Formula, Symmetry, System, experimental value, Theory, Remark, Result
YTaSiGe, "Pmc2₁, #26", 1 + 1 superlattice, -, MACE-MPA-0 (machine-learned potential), -, Voigt–Reuss–Hill shear modulus 72.34 GPa; VRH Young's modulus 184.4 GPa; highest zone-center phonon frequency of the computed cell 339.1 cm^-1; ν (Hill average) 0.274; longitudinal sound speed in the polycrystalline material 5.295 km s⁻¹; polycrystalline transverse sound velocity 2.953 km s⁻¹
Ta₄CN₂, "I4̄m2, #119", -, -, PET-OMat-S (machine-learned potential), -, Voigt–Reuss–Hill shear modulus 185.8 GPa; VRH Young's modulus 463.5 GPa; C11 666.1 GPa; C12 112.4 GPa; C13 149.0 GPa; C33 596.8 GPa
tungsten sulfide selenide, "P3̄m1, #164", 4 + 4 superlattice, -, PET-OMat-S+D3(BJ) (machine-learned potential), -, Voigt–Reuss–Hill shear modulus 38.61 GPa; VRH Young's modulus 95.02 GPa; ν (Hill average) 0.231
zinc-blende GaAs, F-43m, -, "shear modulus = 48.8 GPa (zincblende, isotropic polycrystal average), Young's modulus = 118 GPa, C11 = 119 GPa (zincblende, 300 K, recommended value), C12 = 53.7 GPa (at room temperature, on a single crystal), C44 = 59.44 GPa (zincblende, single crystal, 298 K, adiabatic), Poisson's ratio = 0.25", GFN1-xTB (tight binding), -, Voigt–Reuss–Hill shear modulus 29.25 GPa; VRH Young's modulus 74.71 GPa; C11 83.59 GPa; C12 42.09 GPa; C44 36.81 GPa; ν (Hill average) 0.277
InGaSb2, P-4m2, 3 + 3 superlattice, -, DFT-PBE, doubtful, Voigt–Reuss–Hill shear modulus 17.36 GPa; VRH Young's modulus 45.53 GPa; ν (Hill average) 0.312; empirically estimated Vickers hardness 2.621 GPa; longitudinal sound speed in the polycrystalline material 3.444 km s⁻¹; polycrystalline transverse sound velocity 1.802 km s⁻¹
Al₂Ga₂P₃N, "Amm2, #38", 1 + 1 superlattice, -, PET-OMAD-S (machine-learned potential), -, Voigt–Reuss–Hill shear modulus 50.70 GPa; VRH Young's modulus 128.6 GPa; highest zone-center phonon frequency of the computed cell 597.2 cm^-1
cubic barium dichloride, "Fm3̄m, #225", -, -, PET-MAD-S 1.6 (machine-learned potential), -, Voigt–Reuss–Hill shear modulus 12.47 GPa; VRH Young's modulus 33.00 GPa; C11 52.79 GPa; C12 20.29 GPa; C44 10.44 GPa; ν (Hill average) 0.323
YAlN2, P3m1, -, -, PET-MAD-S 1.6 (machine-learned potential), -, Voigt–Reuss–Hill shear modulus 42.82 GPa; VRH Young's modulus 116.4 GPa; C11 198.3 GPa; C12 89.97 GPa; C13 115.1 GPa; C33 210.1 GPa
CuAu-I-type Ga₂SbAs, -, 1 + 1 superlattice, -, DFT-PBEsol, doubtful, Voigt–Reuss–Hill shear modulus 32.14 GPa; VRH Young's modulus 81.55 GPa; ν (Hill average) 0.269; empirically estimated Vickers hardness 4.853 GPa; longitudinal sound speed in the polycrystalline material 4.314 km s⁻¹; polycrystalline transverse sound velocity 2.426 km s⁻¹
KNaAu2, P4/mmm, -, -, DFT-PBE, -, Voigt–Reuss–Hill shear modulus 9.79 GPa; VRH Young's modulus 25.27 GPa; C11 24.59 GPa; C12 17.43 GPa; C13 14.17 GPa; C33 42.89 GPa
Ti2AgLi, P4mm, -, -, MACE-MPA-0 (machine-learned potential), -, Voigt–Reuss–Hill shear modulus 26.52 GPa; VRH Young's modulus 69.05 GPa; C11 150.9 GPa; C12 22.43 GPa; C13 41.46 GPa; C33 56.78 GPa
potassium tin antimonide (KSnSb), "P6₃mc, #186", -, -, DFT (LDA), -, Voigt–Reuss–Hill shear modulus 14.78 GPa; VRH Young's modulus 37.23 GPa; C11 49.39 GPa; C12 16.81 GPa; C13 17.42 GPa; C33 33.41 GPa
InAlNSb, "P3m1, #156", -, -, MACE-MPA-0 (machine-learned potential), -, Voigt–Reuss–Hill shear modulus 20.83 GPa; VRH Young's modulus 56.03 GPa; C11 75.37 GPa; C12 44.83 GPa; C13 48.50 GPa; C33 122.3 GPa
ZrSnS₃Te, "P1, #1", 1 + 1 superlattice, -, PET-OMAD-S (machine-learned potential), -, Voigt–Reuss–Hill shear modulus 6.31 GPa; VRH Young's modulus 15.90 GPa; highest zone-center phonon frequency of the computed cell 359.1 cm^-1; ν (Hill average) 0.261; longitudinal sound speed in the polycrystalline material 2.209 km s⁻¹; polycrystalline transverse sound velocity 1.257 km s⁻¹
Ga₂AsP, "P4̄m2, #115", 3 + 3 superlattice, -, DFT-PBE, -, Voigt–Reuss–Hill shear modulus 45.77 GPa; VRH Young's modulus 112.4 GPa; ν (Hill average) 0.228; empirically estimated Vickers hardness 6.912 GPa; longitudinal sound speed in the polycrystalline material 5.323 km s⁻¹; polycrystalline transverse sound velocity 3.162 km s⁻¹
GaAlSbAs, "Pc, #7", 2 + 2 superlattice, -, PET-OMAD-S (machine-learned potential), -, Voigt–Reuss–Hill shear modulus 31.19 GPa; VRH Young's modulus 78.90 GPa; ν (Hill average) 0.265; empirically estimated Vickers hardness 4.709 GPa; longitudinal sound speed in the polycrystalline material 4.532 km s⁻¹; polycrystalline transverse sound velocity 2.563 km s⁻¹
Al-W compound AlW₂, "Fmmm, #69", -, -, PET-OMat-S (machine-learned potential), -, Voigt–Reuss–Hill shear modulus 88.42 GPa; VRH Young's modulus 232.9 GPa; highest zone-center phonon frequency of the computed cell 342.9 cm^-1
zinc-blende GaSb, F-43m, -, "shear modulus = 34.2 GPa (isotropic average of measured elastic constants), Young's modulus = 85 GPa (polycrystal, 298 K), C11 = 88.34 GPa (single crystal, 300 K), C12 = 40.4 GPa (cubic, 298 K), C44 = 43.3 GPa (single crystal, 298 K, adiabatic), Poisson's ratio = 0.248 (isotropic average of measured elastic constants)", revPBE, -, Voigt–Reuss–Hill shear modulus 27.90 GPa; VRH Young's modulus 68.73 GPa; C11 69.39 GPa; C12 29.29 GPa; C44 34.82 GPa; ν (Hill average) 0.232
Co₂Ni₂Si₃Ge, "Pm, #6", 1 + 1 superlattice, -, GFN1-xTB (tight binding), -, Voigt–Reuss–Hill shear modulus 52.65 GPa; VRH Young's modulus 138.5 GPa; highest zone-center phonon frequency of the computed cell 377.3 cm^-1
In₂Ga₂P₂SbAs, "Pmm2, #25", 1 + 1 superlattice, -, DFT-PBE, doubtful, Voigt–Reuss–Hill shear modulus 31.04 GPa; VRH Young's modulus 78.32 GPa; ν (Hill average) 0.262; empirically estimated Vickers hardness 4.687 GPa; longitudinal sound speed in the polycrystalline material 4.426 km s⁻¹; polycrystalline transverse sound velocity 2.515 km s⁻¹
strontium magnesium zinc nitride (SrMgZnN₂), "P2/c, #13", 2 + 2 superlattice, -, PET-OMat-S (machine-learned potential), -, Voigt–Reuss–Hill shear modulus 70.59 GPa; VRH Young's modulus 171.5 GPa; ν (Hill average) 0.215; longitudinal sound speed in the polycrystalline material 6.373 km s⁻¹; polycrystalline transverse sound velocity 3.841 km s⁻¹; Debye temperature (elastic) 521.5 K
ZrTaGe2Si2, C2, 1 + 1 superlattice, -, PET-MAD-S 1.6 (machine-learned potential), -, Voigt–Reuss–Hill shear modulus 96.34 GPa; VRH Young's modulus 233.6 GPa; highest zone-center phonon frequency of the computed cell 370.3 cm^-1; ν (Hill average) 0.212; longitudinal sound speed in the polycrystalline material 5.701 km s⁻¹; polycrystalline transverse sound velocity 3.445 km s⁻¹
Cs₂IBr, "Pmmm, #47", 3 + 3 superlattice, -, PET-OMat-S (machine-learned potential), -, Voigt–Reuss–Hill shear modulus 5.70 GPa; VRH Young's modulus 14.51 GPa; ν (Hill average) 0.272; longitudinal sound speed in the polycrystalline material 2.087 km s⁻¹; polycrystalline transverse sound velocity 1.167 km s⁻¹; Debye temperature (elastic) 107.3 K
TaNbPSbS₂, "Pm, #6", 2 + 2 superlattice, -, PET-OMAD-S (machine-learned potential), -, Voigt–Reuss–Hill shear modulus 51.36 GPa; VRH Young's modulus 129.4 GPa; ν (Hill average) 0.260; longitudinal sound speed in the polycrystalline material 4.661 km s⁻¹; polycrystalline transverse sound velocity 2.656 km s⁻¹; Debye temperature (elastic) 331.4 K